We ran r2SCAN on MoLa₂LiO₆ in No. 14 and found that its density is 6.32 g/cm³, its energy relative to competing phases is 19 meV atom⁻¹ and its cohesive energy per atom is 6.22 eV/atom.
When iron(III) oxide bromide in No. 59 is calculated with r2SCAN+rVV10, the barrier height for layer gliding is 4.41 meV/Å² and the interlayer slip barrier (harder-to-shear interface if there are two) is 4.41 meV/Å².
We ran r2SCAN on Ni₃NbMg₂Sb₃ in No. 44 and found that its E_form is -0.5 eV/atom.
We ran PBE on IrEuSi₃ in No. 107 and found that its shear modulus is 59.7 GPa and its modulus of elasticity is 153 GPa.
We ran r2SCAN on Heusler PbPd₂Lu and found that its density is 12.72 g/cm³, its energy relative to competing phases is 15 meV atom⁻¹, its cohesive energy per atom is 4.54 eV/atom and its density of states at the Fermi level is 0.42 per eV per atom.
When titanium(IV) fluoride in No. 59 is calculated with r2SCAN+rVV10, the calculated band-gap energy is 4.8 eV.
When SnPtS in No. 29 is calculated with vdW-DF3-opt2, the density is 9.81 g/cm³ and the energy relative to competing phases is -106 meV atom⁻¹. As measured, SnPtS (orthorhombic) has a density of 10.06 g/cm³ (X-ray density).
When LiMn₂P₂O₈ in No. 5 is calculated with r2SCAN+U, the total magnetic moment per atom is 0.7 μB/atom.
We ran PBE on SrLi₂Sb₂ in No. 139 and found that its total magnetic moment per atom is 0.0 μB/atom.
When MnCuF₅ in No. 2 is calculated with r2SCAN, the maximum local moment m_max is 3.19 μB, the saturation magnetic polarisation J_s is 0.40 T and the E(lowest non-FM order) − E(FM) is -43.8 meV per magnetic atom.
We ran r2SCAN+U on Mo₃Zn₂O₈ in No. 156 and found that its density is 6.27 g/cm³ and its energy relative to competing phases is 162 meV atom⁻¹.
We ran r2SCAN on FeNiN in No. 123 and found that its maximum local moment m_max is 2.65 μB, its saturation magnetic polarisation J_s is 1.15 T and its modulus of the electron spin polarization P(E_F) is 24 %.
When TiCrO₄ in No. 65 is calculated with PBE, the total magnetic moment per atom is 0.3 μB/atom.
When L21 AlFeCo₂ is calculated with r2SCAN, the maximum local moment m_max is 2.93 μB, the saturation magnetic polarisation J_s is 1.29 T and the modulus of the electron spin polarization P(E_F) is 64 %. As measured, AlFeCo2 (Fm-3m) has a saturation magnetisation of 1.23 T (bulk). As measured, CoFe0.5Al0.5 (Pm-3m) has an ordered moment of 2.68 μB (film, 10 nm, for Fe, 300 K, XMCD sum rules).
When Pb₃Tl₂Se₄ in No. 12 is calculated with r2SCAN+rVV10, the volume is 31 Å3/atom.
When MnRbSb₂ in No. 129 is calculated with r2SCAN, the E_form is -0.4 eV/atom.